Within LDA, the (010) surface plane of In₅ZnPd₆ (C2/m) (13.7 Å film) is found to have a work function of 4.63 eV.

Within r2SCAN, a neutral O interstitial in ScPt2Sn (P63/mmc) (32-atom cell, from the pure elements) is found to have a formation energy of -1.68 eV.

CeTeCl (P4/nmm) was studied in GAM, where its density of states within about 0.4 eV of the Fermi level equals 2.339 states/eV per atom, its spin polarisation near the Fermi level equals 96.11 % and its largest spin moment on one atom equals 1.104 μB.

Within LDA, the (001) surface plane of Cr₂V (I4/mmm) (4.3 Å film) (remark: doubtful) is found to have a work function of 4.16 eV.

A neutral vanadium-on-Mo antisite defect in AuMoV₂ (P4/mmm) (32-atom cell, from the pure elements) was studied in PET-OMAD-S (machine-learned potential), where its formation energy equals 0.01 eV.

A Cr substitutional on vanadium (14-fold site) in Fe₃Ru₃V₂ (R3m) (1 in 8) was studied in optPBE-vdW (remark: doubtful), where its density of states within about 0.4 eV of the Fermi level equals 0.927 states/eV per atom, its spin polarisation near the Fermi level equals -12.31 %, its net spin moment of the cell equals 33.93 μB and its largest spin moment on one atom equals 2.786 μB.

Sb substituting for Cu in CuBC4N4 (P-43m) (1 in 4) was studied in r2SCAN, where its mean distance from the doped site to its 4 nearest neighbours equals 2.358 Å and its change in volume per atom equals 1.344 %.

Within PBEsol, the (100) surface of NpCuPO (P4/nmm) (7.4 Å film) is found to have a work function of 3.92 eV.

Within rVV10, an ultrathin sheet of PdBr₃ (C2/m) (2 layers) (remark: doubtful: the cells may differ in a second way, such as a distortion that only some of them made, so their differences needn't come from the stated change) is found to have a cleavage energy of 0.36 J/m².

Within r2SCAN, Hf2In5 (P4/mbm) is found to have a lattice constant a of 10.32 Å, a lattice constant c of 3.054 Å, a density of 9.510 g/cm³, a mean distance to the nearest neighbour of 3.047 Å and a shortest distance between two atoms of 3.039 Å. Experiment gives it a = 10.247, c = 3.057 Å (single crystal, single-crystal X-ray diffraction).

PtNbS₂TeSe (P1) was studied in r²SCAN+D3(BJ), where its formation energy equals -0.66 eV per atom.

Within SevenNet-0 (machine-learned potential), calcium zirconate (CaZrO₃) (R3̄) is found to have a lowest optical phonon at the zone centre (negative if imaginary) of 142.3 cm⁻¹.

A Zn substitutional on Al in TaAlPb₂O₆ (R3̄) (1 in 4) was studied in SevenNet-l3i5 (machine-learned potential), where its substitution energy equals 5.19 eV.

The (11-20) surface of Pb3Sn2Se4Te (R3m) (8.6 Å film) was studied in LDA (remark: doubtful: it includes the strain energy of another functional's geometry), where its surface energy equals 0.39 J/m².

Within HSE06, a neutral Si vacancy defect in IrMoSi (Pnma) (24-atom cell) is found to have a density of states within about 0.4 eV of the Fermi level of 0.456 states/eV per atom.

N substituting for As in NiAs-type AlAs (P63/mmc) (1 in 24) was studied in HSE06, where its density of states within about 0.4 eV of the Fermi level equals 0.157 states/eV per atom.

The (11-20) surface of BaMnWO6 (P312) (7.6 Å film) was studied in HSE06, where its mean distance to the nearest neighbour equals 1.892 Å, its distance between the film's outermost nuclei equals 7.264 Å and its shortest distance between two atoms equals 1.669 Å.

The (112̄0) surface plane of Zn₂HgS₂Se (P3m1) (4.0 Å film) was studied in r2SCAN, where its ionization energy equals 6.09 eV.

PdRhSc₂ (P4/mmm) was studied in r2SCAN, where its density of states within about 0.4 eV of the Fermi level equals 0.565 states/eV per atom.

A neutral Te vacancy defect (site 3 of 9) in InSb₅Te₉ (P1) (30-atom cell) was studied in HSE06+D3(BJ), where its theoretical gap between filled and empty levels equals 0.000 eV.

A neutral Al vacancy defect in AlInAsSb (P3m1) (36-atom cell, from the pure elements) was studied in SevenNet-0+D3(BJ) (machine-learned potential), where its formation energy equals 1.39 eV.

Within PBEsol, the (11-20) surface of YAgS2 (P3m1) (10.0 Å film) is found to have an electron affinity of 3.22 eV.

Within HSE06, a Rb substitutional on K in ZnNaK₂F₆ (I4/m) (1 in 6) (remark: doubtful: the cell isn't fully relaxed) is found to have a substitution energy of 0.12 eV.

Within PBEsol, a Bi substitutional on Mg (site 2 of 2) in magnesium orthovanadate (Mg₃V₂O₈) (Cmce) (1 in 6) is found to have a substitution energy of 5.45 eV.